Simulation summary

formula  symmetry  system  functional  result  measured
Ca2FeOsO6  Cm  gap: own, wavelength: 589, thickness: 50  r2SCAN+U  calculated optical absorption edge minus bandgap 0.08 eV; calculated Kane parameter Ep for the transition across the lowest direct bandgap 0.09 eV; refractive index n (λ = 589 nm) 2.20; Δn(589 nm) 0.226  -
tetragonal NiCoAcBaC4  P41  -  r2SCAN+rVV10  atomic volume 14.8 Å^3/atom  -
orthorhombic CuBiSrTe3  Pnma  temperature: 300  Boltzmann equation in PET-MAD, on a structure that the potential relaxed and DFT didn't  proportion of lattice thermal conductivity due to interband phonon tunnelling at 300 K (Boltzmann transport, machine-learned interatomic potential) 26.51 %; proportion of heat-carrying phonon scattering due to 4-phonon interactions at 300 K (Peierls-Boltzmann equation, machine-learning force field) 8.0 %; κ-weighted median phonon MFP (MLIP, BTE, 300 K) 10.6 nm; BTE-calculated a-axis lattice thermal conductivity κL at T = 300 K using a machine learning potential (MLP) 0.51 W/mK; lattice thermal conductivity κb at 300 K from BTE calculations with an ML potential 1.01 W/mK; κL along c at 300 K (MLIP-BTE) 0.44 W/mK  -
tetragonal Be4B  I4/m  -  r²SCAN  atomic volume 7.5 Å^3/atom  Be4B (P4/nmm): volume 8.00 Å³/atom (diffraction)